| Compound | Space group | System | Functional | Result | experiment |
|---|---|---|---|---|---|
| IrB | Pnma | - | DFT-r2SCAN | average volume per atom 11.0 Å^3/atom | - |
| CdSb2O6 | P321 | - | DFT-r2SCAN | K$_0$ 158 GPa | - |
| orthorhombic manganese boride MnB$_4$ | Pnnm | - | DFT-r2SCAN | average volume per atom 7.2 Å^3/atom | MnB4 (C2/m): volume 7.33 Å³/atom (diffraction) |
| tetragonal cobalt nickel boride CoNiB | P4/mbm | (101) facet | DFT-r2SCAN | vacuum work function 4.66 eV | - |